First-principles data

- cubic ordered Na0.5Li0.5BaF3 [Fm-3m, #225]: r²SCAN0 computed direct gap Eg^dir 9.73 eV, crystal density 5.20 g/cm^3, formation energy with respect to competing phases 44 meV atom⁻¹
- Bi2Ge7Te10 [Cm]: HSE06 computed direct gap Eg^dir 0.95 eV
- monoclinic CsSc(SH)4 [C2/m, #12]: HSE06 computed direct gap Eg^dir 2.83 eV
- tetragonal KAlO2 [P41212, #92]: HSE06 computed direct gap Eg^dir 5.55 eV
- tetragonal Dy2O2Te [I4/mmm, #139]: HSE06 (remark: 4f levels left out) computed direct gap Eg^dir 2.99 eV
- rhombohedral RbLuSe2 [R-3m, #166]: PBE computed direct gap Eg^dir 2.55 eV
- orthorhombic Sb2O3 [Pccn, #56]: HSE06 computed direct gap Eg^dir 3.19 eV, computed fundamental gap including spin–orbit effects 3.18 eV; vs experiment: optical gap = 3.3 eV (orthorhombic)
- orthorhombic KNiInF6 [Pna21, #33]: r²SCAN+U computed direct gap Eg^dir 4.60 eV
- tetragonal Ba2ScHO3 [I4mm, #107]: HSE06 computed direct gap Eg^dir 5.12 eV
- Cs2CeCl4F2 [C2/m]: HSE06 computed direct gap Eg^dir 3.41 eV
- rhombohedral Rb2AgF [R-3m, #166]: HSE06 computed direct gap Eg^dir 1.72 eV
- tetradymite-type Bi2TeSe2: HSE06 computed direct gap Eg^dir 1.25 eV; vs experiment: Bi2TeSe2 (alloy, R-3m): band gap = 0.25 eV (ARPES at 10-80 K)
- cubic KTaF6 [Fm-3m, #225]: HSE06 computed direct gap Eg^dir 8.79 eV
- tetragonal CuBeN [I4/mmm, #139]: HSE06 computed direct gap Eg^dir 1.88 eV, crystal density 4.91 g/cm^3, formation energy with respect to competing phases 294 meV atom⁻¹
- hexagonal BaBe3O4 [P-62c, #190]: HSE06 computed direct gap Eg^dir 5.97 eV
- K2NiF4-type Rb2MgF4 [I4/mmm, #139]: PBE0 computed direct gap Eg^dir 9.37 eV, crystal density 3.90 g/cm^3, formation energy with respect to competing phases -10 meV atom⁻¹